First-principles data

DFT (PBEsol) predicts that Bi₂AgS₃Br (P2₁/m) has a cell parameter a of 7.706 Å, a b-axis lattice constant of 3.981 Å, a cell parameter along the c axis of 10.86 Å, a volumetric mass density of 7.149 g/cm³, a mean nearest-neighbour (NN) spacing of 2.716 Å and a ∠(a, c) of the conventional cell of 101.9 degrees.
DFT (PBEsol) gives ZnMg₃O₄ (Pmmm) (-1% [100] uniaxial strain) a cell parameter a of 2.963 Å, a b-axis lattice constant of 4.238 Å, a cell parameter along the c axis of 5.980 Å, a volumetric mass density of 4.474 g/cm³, a mean nearest-neighbour (NN) spacing of 2.097 Å and a minimum first-shell distance around Zn of 2.119 Å.
DFT (PBEsol) predicts that In₅P₃As₂ (R3m) (biaxially strained by -2.4% in the (0001) plane) has a cell parameter a of 4.115 Å, a cell parameter along the c axis of 52.42 Å, a volumetric mass density of 5.293 g/cm³, a mean nearest-neighbour (NN) spacing of 2.542 Å, a minimum first-shell distance around P of 2.531 Å and a longest P–neighbour distance in the first coordination sphere of 2.544 Å.
DFT (PBEsol) gives Cd₆S₃SeTe₂ (P3m1) (-1.5% [112̄0] uniaxial strain) a cell parameter a of 4.316 Å, a cell parameter along the c axis of 21.21 Å, a volumetric mass density of 5.421 g/cm³, a mean nearest-neighbour (NN) spacing of 2.605 Å, a minimum first-shell distance around Se of 2.619 Å and a longest Se–neighbour distance in the first coordination sphere of 2.638 Å.
DFT (PBEsol) predicts that MgAg₂Sc (Fm3̄m) has a cell parameter a of 6.651 Å, a volumetric mass density of 6.434 g/cm³, a mean nearest-neighbour (NN) spacing of 2.880 Å, a minimum first-shell distance around Sc of 2.880 Å and a longest Sc–neighbour distance in the first coordination sphere of 2.880 Å.
DFT (PBE) gives CdZn2O3 (P3m1) a cell parameter a of 3.357 Å, a cell parameter along the c axis of 8.414 Å, a volumetric mass density of 5.886 g/cm³ and a mean nearest-neighbour (NN) spacing of 2.020 Å.
PBE+D3(BJ) predicts that 1T-TiSe₂ has a cell parameter a of 3.481 Å, a cell parameter along the c axis of 5.850 Å, a volumetric mass density of 5.568 g/cm³, a mean nearest-neighbour (NN) spacing of 2.541 Å, a minimum first-shell distance around Ti of 2.541 Å and a longest Ti–neighbour distance in the first coordination sphere of 2.541 Å. When TiSe2 (P-3m1) is measured, a = 3.54, c = 5.99 Å (CdI2 type (C6)) and the density is 5.26 g/cm³ (hexagonal).
DFT (PBEsol) gives Pb2Sn2S3Se (Pm) a cell parameter a of 7.185 Å, a b-axis lattice constant of 4.147 Å, a cell parameter along the c axis of 7.197 Å, a volumetric mass density of 6.793 g/cm³, a mean nearest-neighbour (NN) spacing of 2.879 Å and a ∠(a, c) of the conventional cell of 109.5 degrees.
DFT (r2SCAN) gives Sn₇Si (P3m1) (biaxially strained by -0.75% in the (0001) plane) a cell parameter a of 4.507 Å, a cell parameter along the c axis of 14.95 Å, a volumetric mass density of 5.424 g/cm³, a mean nearest-neighbour (NN) spacing of 2.743 Å, a minimum first-shell distance around Si of 2.627 Å and a longest Si–neighbour distance in the first coordination sphere of 2.710 Å.
DFT (PBE) predicts that MnP-type PtSi (+3% [100] uniaxial strain) has a cell parameter a of 5.830 Å, a b-axis lattice constant of 3.578 Å, a cell parameter along the c axis of 5.963 Å, a volumetric mass density of 11.92 g/cm³, a mean nearest-neighbour (NN) spacing of 2.447 Å and a minimum first-shell distance around Si of 2.447 Å. Experimentally, PtSi (Pnma) has a = 5.595, b = 3.603, c = 5.932 Å (diffraction, on the paper's own axes). Experimentally, unstrained PtSi (MnP type, Pnma) has a density of 12.4 g/cm³.
PBE+D3(BJ) predicts that MoNbS₃Se (P3m1) (-0.5% [11̄00] uniaxial strain) has a cell parameter a of 3.247 Å, a cell parameter along the c axis of 12.08 Å, a volumetric mass density of 5.462 g/cm³, a mean nearest-neighbour (NN) spacing of 2.449 Å, a minimum first-shell distance around Se of 2.530 Å and a longest Se–neighbour distance in the first coordination sphere of 2.534 Å.
DFT (PBE) predicts that Zn₂Hg₂S₃Se (P3m1) has a cell parameter a of 4.075 Å, a cell parameter along the c axis of 27.05 Å, a volumetric mass density of 6.037 g/cm³ and a mean nearest-neighbour (NN) spacing of 2.447 Å.
DFT (PBE) predicts that zinc-blende CdSe (F-43m) has a cell parameter a of 6.197 Å, a volumetric mass density of 5.342 g/cm³ and a mean nearest-neighbour (NN) spacing of 2.683 Å. In experiments on it, a = 6.05 Å (β (cubic)) and the density is 5.66 g/cm³ (zinc blende).
DFT (r2SCAN) predicts that Ge5Se2Te3 (R-3m) (at 2 GPa) has a cell parameter a of 4.083 Å, a cell parameter along the c axis of 49.79 Å, a volumetric mass density of 6.263 g/cm³, a mean nearest-neighbour (NN) spacing of 2.871 Å, a minimum first-shell distance around Se of 2.811 Å and a longest Se–neighbour distance in the first coordination sphere of 2.815 Å.
DFT (PBEsol) gives zinc-blende HgSe a cell parameter a of 6.146 Å, a volumetric mass density of 7.998 g/cm³ and a mean nearest-neighbour (NN) spacing of 2.661 Å. In the lab, it shows a = 6.074 Å (zinc blende) and a density of 8.245 g/cm³ (298 K).
DFT (PBE) predicts that GeSiN2O (P21) (+1.5% biaxial strain in the (100) plane) has a cell parameter a of 5.380 Å, a b-axis lattice constant of 5.101 Å, a cell parameter along the c axis of 5.508 Å, a volumetric mass density of 3.569 g/cm³, a mean nearest-neighbour (NN) spacing of 1.712 Å and a minimum first-shell distance around Ge of 1.781 Å.
DFT (PBEsol) predicts that Ti₂SrBaO₆ (Cm) (biaxially strained by +2% in the (001) plane) has a cell parameter a of 5.690 Å, a b-axis lattice constant of 5.681 Å, a cell parameter along the c axis of 7.748 Å, a volumetric mass density of 5.525 g/cm³, a mean nearest-neighbour (NN) spacing of 2.041 Å and a minimum first-shell distance around Sr of 2.621 Å.
DFT (PBEsol) predicts that MoSiC₂ (P3m1) has a cell parameter a of 3.097 Å, a cell parameter along the c axis of 10.99 Å, a volumetric mass density of 5.388 g/cm³ and a mean nearest-neighbour (NN) spacing of 1.926 Å.
DFT (PBEsol) gives SnHfGe₂O₈ (I4̄) (-0.8% [001] uniaxial strain) a cell parameter a of 4.843 Å, a cell parameter along the c axis of 10.50 Å, a volumetric mass density of 7.693 g/cm³, a mean nearest-neighbour (NN) spacing of 1.839 Å, a minimum first-shell distance around Hf of 2.103 Å and a longest Hf–neighbour distance in the first coordination sphere of 2.241 Å.
PBE+D3(BJ) gives Sn₂S₃Se (P2₁/m) (biaxially strained by -0.75% in the (001) plane) a cell parameter a of 6.373 Å, a b-axis lattice constant of 3.685 Å, a cell parameter along the c axis of 11.81 Å, a volumetric mass density of 4.941 g/cm³, a mean nearest-neighbour (NN) spacing of 2.599 Å and a minimum first-shell distance around Se of 2.694 Å.
rev-vdW-DF2 predicts that PbO (Pmn2₁) (biaxially strained by +1.6% in the (010) plane) has a cell parameter a of 3.585 Å, a b-axis lattice constant of 5.990 Å, a cell parameter along the c axis of 3.628 Å, a volumetric mass density of 9.516 g/cm³, a mean nearest-neighbour (NN) spacing of 2.248 Å and a minimum first-shell distance around Pb of 2.248 Å. As measured, unstrained PbO (phase not stated) has a density of 9.5 g/cm³ (given as specific gravity).
PBE+D3(BJ) predicts that Mo₃WS₅Se₃ (Pm) (+1% [010] uniaxial strain) has a cell parameter a of 5.522 Å, a b-axis lattice constant of 3.230 Å, a cell parameter along the c axis of 12.39 Å, a volumetric mass density of 6.529 g/cm³, a mean nearest-neighbour (NN) spacing of 2.430 Å and a minimum first-shell distance around S of 2.391 Å.
DFT (r2SCAN) predicts that Ga₂NP (P3m1) (+2.4% [0001] uniaxial strain) has a cell parameter a of 3.498 Å, a cell parameter along the c axis of 5.976 Å, a volumetric mass density of 4.837 g/cm³, a mean nearest-neighbour (NN) spacing of 2.080 Å, a minimum first-shell distance around N of 1.980 Å and a longest N–neighbour distance in the first coordination sphere of 2.102 Å.
DFT (PBE) predicts that Si clathrate VIII (pressurized to 2 GPa) has a cell parameter a of 10.02 Å, a volumetric mass density of 2.131 g/cm³, a mean nearest-neighbour (NN) spacing of 2.337 Å, a minimum first-shell distance around Si of 2.330 Å, a longest Si–neighbour distance in the first coordination sphere of 2.398 Å and a ΔV/V_0 of -2.352 %. Experimentally, Si (diamond type, Fd-3m) at ambient pressure has a density of 2.33 g/cm³.